SevenNet-0 (machine-learned potential) run on Ga3PAs2 in P3m1, -1.5% biaxial strain in the (0001) plane (remark: without LO-TO splitting) finished: maximum zone-center phonon frequency (no LO-TO splitting) = 344 1/cm
DFT (LDA) run on Au2ZnSnO4 in P-3m1 finished: cell volume per atom = 13.4 A^3/atom
LAK run on ScB3O6 in C2 (remark: doubtful: it includes the strain energy of another functional's geometry) finished: formation energy from the elements = -2.91 eV atom⁻¹
DFT-PBE run on LiAlPb2O6 in P4/mmm finished: computed band gap = 0.00 eV
DFT-PBE run on Mn4Ir7Ge6 in Im-3m finished: maximum local spin moment = 3.790 μB; vs expt.: ordered moment 4.11 μB (for Mn, 10 K, neutron powder diffraction)
DFT-PBEsol run on MnFePtNi9 in P3m1 finished: cell volume per atom = 11.1 A^3/atom
DFT-r2SCAN run on Cu3IBr2 in P-3m1 finished: cell volume per atom = 20.6 A^3/atom
HSEsol run on CdGeO2 in P4/nmm finished: computed band gap = 2.06 eV